With PET-OMat-S (machine-learned potential), we obtain for tetragonal N₅Ta₂Ti₂V (I4mm) an elastic stiffness coefficient c44 of 81.89 GPa, a Hill-averaged Poisson ratio of 0.303, a longitudinal sound speed in the polycrystalline material of 6.922 km s⁻¹, a polycrystalline shear wave velocity of 3.678 km s⁻¹ and a Debye characteristic temperature from elastic data of 567.4 K. With PET-MAD-S 1.6 (machine-learned potential), we obtain for trigonal Al₂InP₃ (P3m1) an elastic stiffness coefficient c44 of 34.79 GPa. Calculations on MgZn5O6 (R3) with SevenNet-0 (machine-learned potential) yield an elastic stiffness coefficient c44 of 37.83 GPa. With MACE-MPA-0 (machine-learned potential), we obtain for HfTi2N2O (I4mm) an elastic stiffness coefficient c44 of 76.26 GPa, a Hill-averaged Poisson ratio of 0.324, a longitudinal sound speed in the polycrystalline material of 6.829 km s⁻¹, a polycrystalline shear wave velocity of 3.486 km s⁻¹ and a Debye characteristic temperature from elastic data of 528.5 K. Calculations on Zr2VCN2 (P-3m1) with SevenNet-0 (machine-learned potential) yield an elastic stiffness coefficient c44 of 52.83 GPa, a Hill-averaged Poisson ratio of 0.407, a longitudinal sound speed in the polycrystalline material of 7.196 km s⁻¹, a polycrystalline shear wave velocity of 2.850 km s⁻¹ and a Debye characteristic temperature from elastic data of 426.7 K. With GGA-PBEsol, we obtain for cubic NNb (Fm-3m) an elastic stiffness coefficient c44 of 79.80 GPa, a Hill-averaged Poisson ratio of 0.321, a longitudinal sound speed in the polycrystalline material of 7.830 km s⁻¹, a polycrystalline shear wave velocity of 4.022 km s⁻¹ and a Debye characteristic temperature from elastic data of 612.8 K. In experiments on it, the C44 is 117 GPa (295 K, neutron scattering), the Poisson's ratio is 0.26 (sound velocity) and the Debye temperature is 363 K (calorimetric, heat capacity). In experiments on NNb (hexagonal epsilon-NNb, P63/mmc), the longitudinal speed of sound is 8.77 km/s (ceramic, 300 K, ultrasonic interferometry) and the transverse speed of sound is 4.91 km/s (ceramic, 300 K, ultrasonic interferometry). Calculations on tetragonal As₂Ga₂InSb (I-4m2) with GGA-PBEsol yield an elastic stiffness coefficient c44 of 40.69 GPa, a Hill-averaged Poisson ratio of 0.268, an empirically estimated Vickers hardness of 4.780 GPa, a longitudinal sound speed in the polycrystalline material of 4.259 km s⁻¹, a polycrystalline shear wave velocity of 2.399 km s⁻¹ and a Debye characteristic temperature from elastic data of 266.6 K. Calculations on tetragonal AuCu₆Sn (P4/mmm) with SevenNet-l3i5 (machine-learned potential) yield an elastic stiffness coefficient c44 of 36.83 GPa, a Hill-averaged Poisson ratio of 0.394, a longitudinal sound speed in the polycrystalline material of 4.060 km s⁻¹, a polycrystalline shear wave velocity of 1.699 km s⁻¹ and a Debye characteristic temperature from elastic data of 237.9 K. Calculations on wurtzite AlSb (P63mc) with SevenNet-0 (machine-learned potential) yield an elastic stiffness coefficient c44 of 16.20 GPa. Calculations on tetragonal O₉Pb₃Ti₂Zr (P4mm) with MACE-MPA-0 (machine-learned potential) yield an elastic stiffness coefficient c44 of 8.66 GPa. With PET-OMat-S (machine-learned potential), we obtain for tetragonal CoNi₂Pd (P4/mmm) an elastic stiffness coefficient c44 of 109.3 GPa, a Hill-averaged Poisson ratio of 0.308, a longitudinal sound speed in the polycrystalline material of 5.533 km s⁻¹, a polycrystalline shear wave velocity of 2.913 km s⁻¹ and a Debye characteristic temperature from elastic data of 423.6 K. With GGA-PBEsol, we obtain for Mo (Im-3m) an elastic stiffness coefficient c44 of 107.3 GPa, a Hill-averaged Poisson ratio of 0.304, a longitudinal sound speed in the polycrystalline material of 6.541 km s⁻¹, a polycrystalline shear wave velocity of 3.469 km s⁻¹ and a Debye characteristic temperature from elastic data of 464.7 K. Experimentally, it has a C44 of 110 GPa (bcc), a Poisson's ratio of 0.32, a longitudinal speed of sound of 6.29 km/s (293 K), a transverse speed of sound of 3.4 km/s (293 K) and a Debye temperature of 450 K (bcc). Calculations on rhombohedral ordered In₀.₇₅Ga₀.₂₅As₀.₅Sb₀.₅ (R3m) with vdW-DF-cx yield an elastic stiffness coefficient c44 of 21.35 GPa. With PET-OMat-S (machine-learned potential), we obtain for trigonal Al₃Ga₃PSb₅ (P3m1) an elastic stiffness coefficient c44 of 24.04 GPa. Calculations on rock-salt LaS (Fm-3m) with GGA-PBE yield an elastic stiffness coefficient c44 of 19.31 GPa, a Hill-averaged Poisson ratio of 0.307, a longitudinal sound speed in the polycrystalline material of 4.873 km s⁻¹, a polycrystalline shear wave velocity of 2.572 km s⁻¹ and a Debye characteristic temperature from elastic data of 290.5 K. As measured, LaS (Fm-3m) has a Debye temperature of 276 K (NaCl type, calorimetric, from specific heat at helium temperatures). With MACE-MPA-0 (machine-learned potential), we obtain for rhombohedral BiK₂NbO₆ (R3) an elastic stiffness coefficient c44 of 20.01 GPa, a Hill-averaged Poisson ratio of 0.298, a longitudinal sound speed in the polycrystalline material of 4.496 km s⁻¹, a polycrystalline shear wave velocity of 2.412 km s⁻¹ and a Debye characteristic temperature from elastic data of 312.5 K. Calculations on tetragonal ordered Ga₀.₅Al₀.₅P (P-4m2) with PET-OMAD-S (machine-learned potential) yield an elastic stiffness coefficient c44 of 56.50 GPa, a Hill-averaged Poisson ratio of 0.271, an empirically estimated Vickers hardness of 6.574 GPa, a longitudinal sound speed in the polycrystalline material of 6.537 km s⁻¹, a polycrystalline shear wave velocity of 3.663 km s⁻¹ and a Debye characteristic temperature from elastic data of 445.0 K. With GGA-PBEsol, we obtain for fcc Au an elastic stiffness coefficient c44 of 36.65 GPa, a Hill-averaged Poisson ratio of 0.433, a longitudinal sound speed in the polycrystalline material of 3.294 km s⁻¹, a polycrystalline shear wave velocity of 1.133 km s⁻¹ and a Debye characteristic temperature from elastic data of 149.2 K. Experiment gives it a C44 of 45.4 GPa (single crystal, 0 K), a Poisson's ratio of 0.42 (hard drawn), a longitudinal speed of sound of 3240 m/s (293 K, hard-drawn), a transverse speed of sound of 1200 m/s (293 K, hard drawn) and a Debye temperature of 165 K (fcc). Calculations on BaCaTi2O6 (P4mm) with rigid-ion Morse (force field) (remark: doubtful: it relaxed to a cell whose proportions differ from the given one's by over 8%) yield an elastic stiffness coefficient c44 of 119.4 GPa, a Hill-averaged Poisson ratio of 0.280, a longitudinal sound speed in the polycrystalline material of 7.499 km s⁻¹, a polycrystalline shear wave velocity of 4.144 km s⁻¹ and a Debye characteristic temperature from elastic data of 598.5 K. Calculations on L12 Pt3Ga (Pm-3m) with GGA-PBEsol yield an elastic stiffness coefficient c44 of 112.4 GPa, a Hill-averaged Poisson ratio of 0.332, a longitudinal sound speed in the polycrystalline material of 4.505 km s⁻¹, a polycrystalline shear wave velocity of 2.261 km s⁻¹ and a Debye characteristic temperature from elastic data of 308.1 K. With PET-OMat-S (machine-learned potential), we obtain for hexagonal CTa (P-6m2) (on the lattice of TaN) an elastic stiffness coefficient c44 of 110.1 GPa, a Hill-averaged Poisson ratio of 0.317, a longitudinal sound speed in the polycrystalline material of 6.069 km s⁻¹, a polycrystalline shear wave velocity of 3.140 km s⁻¹ and a Debye characteristic temperature from elastic data of 471.1 K. As measured, unstrained CTa (Fm-3m) has a Poisson's ratio of 0.24 (experiment of Brown et al. 1966). As measured, unstrained CTa (NaCl type, Fm-3m) has a Debye temperature of 572 K (from elastic constants). With PET-OMat-S (machine-learned potential), we obtain for PbSnPCl (R3m) an elastic stiffness coefficient c44 of 16.33 GPa. With rigid-ion Morse (force field), we obtain for MgCoO2 (P3m1) (remark: not the ground state) an elastic stiffness coefficient c44 of 40.01 GPa. With SevenNet-0 (machine-learned potential), we obtain for YYbAl2O6 (P-3m1) an elastic stiffness coefficient c44 of 65.50 GPa, a Hill-averaged Poisson ratio of 0.341, a longitudinal sound speed in the polycrystalline material of 6.143 km s⁻¹, a polycrystalline shear wave velocity of 3.015 km s⁻¹ and a Debye characteristic temperature from elastic data of 439.2 K.